Simulation summary

- CaBi2O6 (Pnma): DFT-r2SCAN average volume per atom 14 A^3/atom
- TiTa3Re4 (R-3m), (02-21) surface: DFT-r2SCAN surface energy γ 3.7 J m-2
- Cs$_3$SiF$_7$ (P4/mbm, tetragonal): r2SCAN+rVV10 average volume per atom 18 A^3/atom; vs expt.: volume = 19.35 Å³/atom (diffraction)
- Na2TaW5N8 (Pmmn): DFT-r2SCAN heat of formation -0.7 eV per atom
- Ca3SiO5 (P4/ncc): r2SCAN+U ΔSCF Stokes shift ΔS for Ce³⁺ ions 0.39 eV
- In2SnO5 (Pnma), (012) surface: DFT-r2SCAN surface energy γ 1.1 J m-2
- Ti$_2$NaN$_3$ (P$\bar{3}$m1, trigonal): DFT-r2SCAN total magnetic moment per atom 0.0 Bohr magnetons per atom
- zirconium silicate (I4$_1$/amd, tetragonal): PBE0 heat of formation -3.3 eV per atom; vs expt.: formation enthalpy = -2033.4 kJ/mol (zircon)
- Mg$_3$Cu$_4$TeO$_8$ (R$\bar{3}$m, rhombohedral): r2SCAN+rVV10 bulk elastic modulus 129 GPa
- Mg$_3$Co$_3$As$_4$O$_{16}$(100) slab (P2$_1$/c, monoclinic): r2SCAN+U anion-site hydrogen adsorption energy ΔE$_{ads}$ 0.22 eV
- monoclinic GaIn6GdSe20 (No. 4), (10-1) slab: DFT-r2SCAN surface energy γ 0.1 J m-2
- InIrLu (P$\bar{6}$2m, hexagonal): DFT-r2SCAN rigidity modulus 36 GPa, Young's modulus 99 GPa